Simulation summary

Q: What does r2SCAN+U give for MnSnF6 in R-3?
A: The maximum magnetic moment on an individual atom is 4.28 Bohr magnetons, the magnetic polarization J is 0.00 T and the ferromagnetic stabilization energy relative to the lowest competing magnetic order is -3 meV per magnetic atom.

Q: What does HSE06 give for CaV3O5 in Cmcm?
A: The calculated band-gap energy is 0.7 eV.

Q: What does r²SCAN give for monoclinic Ni3Te4 in No. 12?
A: The incompressibility is 82 GPa.

Task: estimate the r²SCAN result for a (20-3) slab of monoclinic LiTi3O6 in No. 12.
Answer: work function φ 3.6 eV

Task: estimate the r2SCAN+rVV10 result for SnSb3 in R-3m.
Answer: modulus of rigidity 20 GPa and Young's modulus of elasticity 51 GPa

Q: What does r²SCAN give for Zr4TlC3 in R-3m?
A: The formation enthalpy is -0.9 eV/atom.

Q: What does r²SCAN give for the (001) surface of Na2HgF6 in Pnnm?
A: The surface energy per unit area is 0.3 J/m2.

Task: estimate the isotropic Eliashberg theory in r2SCAN result for orthorhombic Ba3ZnGa in No. 38 (spin-orbit: if heavy).
Answer: isotropic Migdal–Eliashberg critical temperature 0.2 K

Task: estimate the HSE06 result for rhombohedral magnesium hafnate in No. 161.
Answer: calculated band-gap energy 6.9 eV

Task: estimate the HSE06 result for orthorhombic CaSn2O4 in No. 74.
Answer: calculated band-gap energy 2.4 eV

Experiment gives SrCaGe (Pnma) a volume of 30.77 Å³/atom (diffraction).
Q: What does r2SCANh give for orthorhombic SrCaGe in No. 62?
A: The cell volume per atom is 31 Å³/atom.

Task: estimate the r²SCAN result for a (001) slab of monoclinic Th2Mo2C3 in No. 12.
Answer: work function φ 3.8 eV

Task: estimate the r²SCAN result for orthorhombic HfVIr in No. 74.
Answer: formation enthalpy -0.8 eV/atom

In experiments on MnSb2O4 (P42/mbc), the density is 5.31 g/cm³ (Pb3O4 type, X-ray density).
Q: What does r²SCAN give for schafarzikite-type MnSb2O4?
A: The calculated density is 5.27 g/cc, the signed distance to the hull of all other phases (positive above) is 9 meV atom⁻¹ and the cohesive energy is 4.37 eV/atom.

Task: estimate the r²SCAN result for a (011) slab of triclinic CdSnGeAsP in No. 1.
Answer: surface energy per unit area 0.7 J/m2

Q: What does r2SCAN's bands fitted to HSE06's (with spin-orbit coupling) give for monoclinic Ba2GeP2 in No. 14?
A: The HSE06 band gap of the underlying bands, including spin–orbit coupling is 0.94 eV.